Computed values

compound  space group  system  method  result  lab value
(001)-oriented Hf₂Ir₂Rh₅Sb₇Ta₄ surface  C2  -  DFT (r2SCAN)  surface energy 1.48 J/m²  -
(101)-oriented Ge₃Ta₅ surface  I4/mcm  -  DFT (r2SCAN)  work function 4.22 eV  -
ScHf2TaC4  P4/mmm  -  the RPA on the rivals' mixture (on r²SCAN's orbitals)  energy above the rivals' mixture by the RPA 67 meV per atom  -
IrKO₄  I4₁/a  -  DFT (r2SCAN)  volume 17.0 Å³ per atom  -
In6W4Se17  P312  -  DFT (r2SCAN)  energy of formation -0.62 eV per atom  -
ScPt2Al  Fm-3m  -  DFT (r2SCAN)  bulk modulus 169 GPa  -
W3Te2S4  C2  -  r²SCAN+rVV10  net moment 0.00 μB per atom  -
ordered inverse spinel Mg₂O₄Ti  -  hydrogen interstitial  the study of a defect (r²SCAN, against HSE06's band edges, with one trapped carrier's self-interaction removed)  defect's formation energy in mid-gap, under the growth that favours it 0.63 eV  -
Co₂LiO₄  Imma  -  r²SCAN+U  net moment 0.00 μB per atom  -
(10-11)-oriented Be₄N₂O surface  R3m  -  r²SCAN+rVV10  surface energy 1.81 J/m²  -
(132)-oriented IrOSc₃ surface  Cmcm  -  DFT (r2SCAN)  work function 3.21 eV  -
(112)-oriented AlO₃Pr surface  I4/mcm  -  DFT (r2SCAN)  surface energy 1.76 J/m²  -
(0001)-oriented CaGa₂Li₂Rh₂ surface  R-3m  -  r²SCAN+rVV10  surface energy 0.61 J/m²  -
Cd₆Sb₂Te₄Zn  C2/c  -  r²SCAN+rVV10  net moment 0.00 μB per atom  -
N₃ScW  R3c  -  an optimally tuned hybrid with spin-orbit coupling  calculated band gap 2.07 eV  -
MgO₃Zn₂  P6₁  -  hybrid DFT (HSE06)  calculated band gap 3.36 eV  MgO3Zn2 (alloy, P63mc): band gap = 3.99 eV (film, optical transmission)
(01-18)-oriented C₄ScZr₃ surface  R-3m  -  DFT (r2SCAN)  surface energy 1.66 J/m²  -
BaCe₂O₄  Cmcm  -  DFT (r2SCAN)  volume 17.7 Å³ per atom  -
Mg₂₃Mo₈O₄₈Os  P1  -  hybrid DFT (HSE06)  calculated band gap with spin-orbit coupling 1.92 eV; density 4.55 g/cm³; energy above competing phases 79 meV/atom  -
Zr10Ta7C16O2  P-3m1  (0001) surface  DFT (r2SCAN)  work function 5.18 eV  -
BeB2O4  R-3  -  hybrid DFT (HSE06)  calculated band gap 9.61 eV  -
AsO₃Tl₃  R3m  -  r²SCAN+rVV10  density 8.75 g/cm³; energy above competing phases 90 meV/atom; cohesive energy 3.61 eV/atom  -
pyrite IrTe₂  -  -  r²SCAN+rVV10  density 10.94 g/cm³; energy above competing phases 79 meV/atom; cohesive energy 4.46 eV/atom; states at Fermi level 0.76 per eV per atom  IrTe2 (P-3m1): density = 10.3 g/cm³ (X-ray density)
AlB2-type CrB2  P6/mmm  -  DFT (PBEsol)  energy of formation -0.38 eV per atom  formation enthalpy = -30 kcal/mol, or -0.434 eV/atom (hexagonal)